Computed values

cadmium metastannate (#155), In$_{\mathrm{Sn}}$ center, site fraction 1/6 | B3LYP | calculated largest spacing between adjacent energy levels near the Fermi level 1.288 eV | calculated E$_{gap}$ (HOMO-LUMO) 0.000 eV [experiment: undoped CdSnO3 (perovskite): band gap 3.0 eV]
(010) WMo surface (#65), thickness t = 4.4 Å | PBEsol | N(E) within ~0.2 eV of E$_F$ 1.020 states/eV per atom
CdI2-type magnesium diiodide, nanosheet, 1L | rev-vdW-DF2 | E$_{vac}$ − E$_{CBM}$ 2.90 eV
wolfram, film, in (001) orientation,, about 8 Å thick, with molybdenum in place of the outermost tungsten | PBE+rVV10L | N(E) within ~0.2 eV of E$_F$ 0.813 states/eV per atom
GeSb2S2Te2 (R3m), sheet, 2 layers | r²SCAN+rVV10 (remark: doubtful: the k-points may have missed a band edge, or a crossing of bands) | ionization energy 3.77 eV
Ga$_3$PAsSb (#156), neutral As$_{\mathrm{P}}$ center, periodic cell with 24 atoms | LDA | mean radial shift ⟨Δr⟩ of the defect's first neighbours (negative if inward) 0.058 Å | largest atomic shift in the host crystal 0.062 Å
A15 Ta$_3$Au | AM05 | atomic volume 17.3 Å^3/atom [experiment: volume 17.78 Å³/atom (diffraction)]
MgCd$_2$Zn$_3$S$_3$Se$_3$ (#157) | r²SCAN+rVV10 | E$_{form}$ -0.93 eV/atom